DFT results

Compound & Symmetry & Case & Method & Remark & Result & experiment \\
\hline
SrLaH4 & P4/mmm & - & r2SCAN meta-GGA & - & volume 15.8 Å³ per atom & - \\
tetragonal InAgCuHo & P4/nmm, #129 & - & DFT (PBEsol) & - & mean linear thermal expansion at 300 K in the full quasi-harmonic approximation by PBEsol 18.3 10⁻⁶/K; share of the other modes' expansion at 300 K that stiffening modes cancel, by PBEsol 0.0 %; mismatch with 21 × 10⁻⁶/K of the mean linear thermal expansion at 300 K by PBEsol 4.6 10⁻⁶/K & - \\
trigonal lithium aluminum disulfide & P3m1, #156 & - & r2SCAN meta-GGA & - & theoretical band gap 3.30 eV & - \\
zircon-type ScPO4 & I41/amd & - & HSE06 hybrid DFT & - & theoretical band gap 6.73 eV & optical gap 7.5 eV (powder, exciton peak in VUV luminescence excitation spectrum) \\
CsIF & I4/mmm & - & r2SCAN meta-GGA & - & density 4.47 g/cm³; energy above competing phases 6 meV/atom; cohesive energy 2.87 eV/atom & - \\
orthorhombic BiPb₂HgPd₂ & Fmm2, #42 & - & anisotropic Eliashberg theory in PBEsol & - & superconducting temperature by anisotropic Eliashberg theory 0.5 K & - \\
Sr3O2(CN2) & P-3m1 & - & HSE06 hybrid DFT & - & theoretical least direct gap 4.76 eV & - \\
RbCl3 & R-3m & - & r2SCAN+rVV10 & - & lowest optical vibration at Γ 80 cm⁻¹; highest vibration at Γ, with the longitudinal shift 362 cm⁻¹ & - \\
SnSiN2 & Cmce & - & r2SCAN, averaged at 300 K & - & mean hole mass 1.13 mₑ & - \\
Ti2WC2N & P63/mmc & - & r2SCAN meta-GGA & - & formation energy -1.02 eV per atom & - \\
tetragonal Sn₄IrHf & P4/nbm, #125 & - & DFT (PBEsol) & - & density 10.88 g/cm³; states at Fermi level 0.61 per eV per atom & - \\
ThCr2Si2-type BaRu2As2 & I4/mmm & - & phonons alone in PBEsol, at 300 K & - & mean free path of electrons at 300 K 10.5 nm & - \\
orthorhombic SnCu₂PbTe₃ & Pnma, #62 & - & a learned potential, harmonic, on a structure that the potential relaxed and DFT didn't & - & lowest optical phonon at Γ (negative if imaginary) by a learned potential -44 cm⁻¹; highest phonon at Γ without the LO shift by a learned potential 206 cm⁻¹; lowest phonon among the waves that double the cell (negative if imaginary) by a learned potential -44 cm⁻¹; most imaginary phonon (negative, or 0 if there is none) by a learned potential -44 cm⁻¹; top of the phonon spectrum by a learned potential 206 cm⁻¹ & - \\
tetragonal Ru₂LaP₂ & I4/mmm, #139 & - & PBEsol, quasi-harmonic to first order & - & mean linear thermal expansion at 300 K by PBEsol 5.9 10⁻⁶/K; mean linear thermal expansion from 300 to 1000 K by PBEsol 6.4 10⁻⁶/K; mean Grüneisen parameter at 300 K by PBEsol 0.84 & - \\
monoclinic BiLiCl₄ & P2₁/c, #14 & - & r2SCAN+rVV10 & without LO-TO splitting & highest zone-center phonon frequency 293 cm⁻¹ & - \\
antiperovskite Sc3InB & Pm-3m & - & DFT-LDA & - & net magnetic moment 0.00 μB per atom & - \\
triclinic sodium hexafluoroyttrate & P1̄, #2 & - & r2SCAN meta-GGA & - & volume 12.8 Å³ per atom & - \\
rhombohedral Au₄Ca₃ & R3̄, #148 & - & r2SCAN, from the optical spectrum & - & plasma energy of the free electrons 3.58 eV & - \\
BaZrTeS2 & P4/nmm & - & r2SCAN+rVV10 & - & net magnetic moment 0.00 μB per atom & - \\
trigonal scandium oxysulfide & P3̄m1, #164 & temperature: 300, carriers: holes, doping: 19 & derived from HSE06 and from r2SCAN's bands with HSE06's correction to the gap (with spin-orbit coupling) & - & theoretical band gap with spin-orbit coupling 3.16 eV & - \\
TlNbOF4 & C2 & - & HSE06 hybrid DFT & - & theoretical band gap 5.09 eV & - \\
triclinic SiBr₂Cl₄ & P1, #1 & - & HSE06 hybrid DFT & - & theoretical band gap 2.22 eV & - \\
orthorhombic Bi₄Ti₃Ba & Fmmm, #69 & - & r2SCAN meta-GGA & - & spin polarisation of the current, negative for the minority spin 0.0 %; lowest plasma frequency of any direction 0.47 eV; highest plasma frequency of any direction 2.77 eV; resistivity times mean free path 37.9 10⁻¹⁶ Ω m²; resistivity times mean free path, along the best axis 25.4 10⁻¹⁶ Ω m²; resistivity times mean free path, along the worst axis 864.7 10⁻¹⁶ Ω m² & - \\
Au2SO4 & Ccce & - & r2SCAN+D4 & - & density 7.47 g/cm³; energy above competing phases 138 meV/atom & - \\
monoclinic bismuth oxide & C2/m, #12 & - & r2SCAN meta-GGA & - & net magnetic moment 0.00 μB per atom & - \\
LiZrGe & P-62m & - & r2SCAN meta-GGA & - & largest atomic moment 0.40 μB; magnetisation 0.00 T; size of the spin polarisation at Fermi level 0.0 %; lead of parallel spins over the best other order -11 meV per magnetic atom & - \\
trigonal SnIn₃PS₃ & P3m1, #156 & - & HSE06 hybrid DFT & - & theoretical least direct gap 1.14 eV & - \\
cubic PtLaB & P2₁3, #198 & - & r2SCAN meta-GGA & - & density 10.38 g/cm³; energy above competing phases 185 meV/atom; cohesive energy 6.09 eV/atom; states at Fermi level 0.40 per eV per atom & - \\
trigonal Ti₂NCl₂ & P3̄m1, #164 & - & r2SCAN+rVV10 & - & net magnetic moment 0.00 μB per atom & - \\
inverse perovskite AlSc₃N & - & - & r2SCAN meta-GGA & - & density 3.42 g/cm³; cohesive energy 5.29 eV/atom; states at Fermi level 0.48 per eV per atom & - \\
monoclinic LuPb₂SbO₆ & C2/m, #12 & - & r2SCAN meta-GGA & - & density 9.57 g/cm³; cohesive energy 5.01 eV/atom & - \\
RuPtBe2 & Fm-3m & - & DFT (PBEsol) & - & formation energy -0.51 eV per atom & - \\